DFT results

SnZnS₂ (P-6m2, #187) by HSE06@PBE => theoretical band gap 1.23 eV
SnPtS4, sheet, +1% uniaxial strain along a shortest lattice vector by HSE06 => theoretical band gap 2.20 eV
2H-VSe2 (P63/mmc) by TPSS => theoretical band gap 0.00 eV
Ga₂BAs₃ (Imm2, #44) by GW (G0W0@PBE) => theoretical band gap 0.98 eV
MgPb3O4 (I4mm), +0.75% biaxial strain in the (001) plane by HSEsol => theoretical band gap 3.02 eV
GaB₅P₆ (P31m, #157) by HSE06@PBE => theoretical band gap 1.70 eV
Ge₃Si₃N₈ (Pm, #6) by HSE06@PBE => theoretical band gap 4.42 eV
Ge₄SiC₃ (P3m1, #156) by rev-vdW-DF2 => theoretical band gap 0.00 eV
cubic perovskite lead metastannate by HSE03 => theoretical band gap 2.90 eV; vs experimental value: PbSnO3 (Fd-3m): band gap 2.8 eV (powder, UV-vis diffuse reflectance)
In₂AlAs₃ (P3m1, #156), -2% uniaxial strain along [1-100] by GW (G0W0@PBE) => theoretical band gap 0.75 eV
In₅AlSb₆ (P3m1, #156) by HSE06 => theoretical band gap 0.62 eV
Y₂GaAlO₆ (P-6m2, #187) by HSEsol => theoretical band gap 4.61 eV
Ge₂Al₂S₅ (P-3m1, #164) by PW91 => theoretical band gap 0.00 eV
In₂GaAsSb₂ (P3m1, #156), at 1.5 GPa by RPBE => theoretical band gap 0.00 eV
WMo₃S₆Se₂ (P-6m2, #187), +1.5% uniaxial strain along [11-20] by PBE+D3(BJ) => theoretical band gap 0.68 eV
Ru₂AsS (Pmm2, #25), at 5 GPa by PBE => theoretical band gap 0.00 eV